First-principles data

1. AlB2-type zirconium diboride: optB88-vdW formation enthalpy -1.01 eV per atom; vs lab value: formation enthalpy -78 kcal/mol, or -1.13 eV/atom (single crystal, 298.15 K)
2. β-FeSe in P4/nmm: RPBE formation enthalpy -0.31 eV per atom; vs lab value: formation enthalpy -0.358 eV/atom (298 K)
3. osmium digermanide (OsGe$_2$) in No. 12: HSE formation enthalpy -0.16 eV per atom
4. KPb2Cl5 in P21/c: LDA formation enthalpy -1.55 eV per atom
5. thorium monosilicide (ThSi) in No. 62: r2SCAN+D4 formation enthalpy -0.73 eV per atom; vs lab value: formation enthalpy -30.6 kcal/mol (298 K)
6. γ-TiAl in P4/mmm: HSE06+D3 formation enthalpy -0.49 eV per atom; vs lab value: formation enthalpy -72.7 kJ/mol, or -0.377 eV per atom
7. α-sodium trioxovanadate(V): HSEsol formation enthalpy -2.41 eV per atom; vs lab value: formation enthalpy -1151 kJ/mol (298 K)
8. SnIrZr in No. 190: r2SCAN+D4 formation enthalpy -0.84 eV per atom
9. orthorhombic FeLuO$_3$: LDA formation enthalpy -2.71 eV per atom
10. downeyite (selenium(IV) oxide): GGA-PBE formation enthalpy -0.68 eV per atom; vs lab value: formation enthalpy -225.35 kJ/mol (298 K)
11. CdI2-type vanadium dichloride: rVV10 formation enthalpy -1.38 eV per atom; vs lab value: formation enthalpy -110 kcal/mol (CdI2 type, 298 K)
12. RhLa in No. 63: vdW-DF3-opt2 formation enthalpy -0.73 eV per atom; vs lab value: formation enthalpy -113 kJ/mol (298 K, high temperature calorimetry)
13. LuMnO3 in P63cm: GGA-PBE formation enthalpy -2.63 eV per atom
14. perovskite KZnF3 in Pm-3m: r2SCAN+D4 formation enthalpy -2.85 eV per atom
15. Ag$_2$GeS$_3$ in No. 36: HSE formation enthalpy -0.31 eV per atom; vs lab value: formation enthalpy -198 kJ/mol, or -0.342 eV/atom (298 K, EMF)
16. fayalite (ferrous orthosilicate): HSEsol formation enthalpy -2.20 eV per atom; vs lab value: formation enthalpy -343.7 kcal/mol (298 K)